Ag2 Cd1 Ge1 S4 in I-42m, #121, on the lattice of Ag2CdSnS4 by LDA -> computed energy band gap 0.23 eV; vs experimental value: unstrained Ag2 Cd1 Ge1 S4 (orthorhombic, Pna2_1, Pna21): band gap 2.32 eV
Ge8 Si3 Sn1 in P3m1, #156 by BEEF-vdW -> computed energy band gap 0.00 eV
scandium yttrium nitride Sc$_2$YN$_3$ in Cmcm, #63, on the lattice of Sc2InN3 by r2SCAN -> computed energy band gap 0.31 eV
cesium silver telluride CsAgTe in P6$_3$/mmc, #194 by r2SCAN -> computed energy band gap 0.95 eV
Ga1 Ge1 Na1 O4 in I-4, #82 by HSE06 -> computed energy band gap 5.23 eV
Sn4GeSe5 in I4 by TASK -> computed energy band gap 0.32 eV
zirconium niobium nitride ZrNbN$_2$ in P4/mmm, #123 by HSE12s -> computed energy band gap 0.00 eV
ordered TaSi$_{0.5}$Ge$_{1.5}$ in C2, #5 by LDA -> computed energy band gap 0.00 eV; vs experimental value: TaSi0.5Ge1.5 (alloy): band gap 0 eV (metallic, no gap)
manganese disulfide in R-3m, #166 by HSE06 -> computed energy band gap 0.31 eV; vs experimental value: MnS2 (Pa-3): band gap 2.0 eV (approximate value quoted from Zhou et al.)
sodium lead tin chloride Na$_2$PbSnCl$_6$ in R3, #146 by HSE06 -> computed energy band gap 4.17 eV
rubidium gallium hydride RbGaH$_4$ in F-43m, #216, on the lattice of CsGaH4 by HISS -> computed energy band gap 6.54 eV
N1 O2 Sr1 V1 in P4mm, #99 by MGGAC -> computed energy band gap 1.32 eV
Sr-Co-Sn compound SrCo$_2$Sn$_2$ in I4/mmm, #139 by HSE06 -> computed energy band gap 0.00 eV
ZrTiV2N2 in Pm by HSE06 -> computed energy band gap 0.00 eV
bismuth indate in R3c, #161 by HSE06 -> computed energy band gap 4.37 eV
WMoSn in I4/mmm, at 4.5 GPa by LDA (VWN) -> computed energy band gap 0.00 eV